Experimentally, Pd (Fm-3m) at ambient pressure has a volume of 14.71 Å³/atom (diffraction). Within GFN1-xTB (tight binding), hexagonal close-packed palladium (at 4.5 GPa) is found to have an average volume per atom of 15.4 Å3/atom.
Within Stillinger-Weber (force field), Cd6SSe5 [P3m1] is found to have an average volume per atom of 27.2 Å3/atom.
As measured, Si3N4 (P31c) has a volume of 10.49 Å³/atom (diffraction). α-trisilicon tetranitride [P31c, no. 159] was studied in GFN1-xTB (tight binding), where its average volume per atom equals 11.4 Å3/atom.
Hf₄WSi₅ [R-3m, no. 166] (at 3 GPa) was studied in DFT (PBEsol), where its average volume per atom equals 17.5 Å3/atom.
When S (Fddd) is measured, the volume is 25.76 Å³/atom (298 K, diffraction). elemental sulfur [P3₂21, no. 154] was studied in r²SCAN+D3(BJ), where its average volume per atom equals 24.8 Å3/atom.
Measurements on In (I4/mmm) find a volume of 25.49 Å³/atom (diffraction). In [I-43d] was studied in DFT (r2SCAN), where its average volume per atom equals 26.5 Å3/atom.
Experimentally, Ag2O (Pn-3m) has a volume of 17.50 Å³/atom (diffraction). cuprite-type disilver oxide was studied in DFT (PBEsol), where its average volume per atom equals 17.3 Å3/atom.
Experimentally, unstrained AlN (P63mc) has a volume of 10.43 Å³/atom (diffraction). 3C-aluminium nitride (+0.75% biaxial strain in the (111) plane) was studied in DFT (PBE), where its average volume per atom equals 10.8 Å3/atom.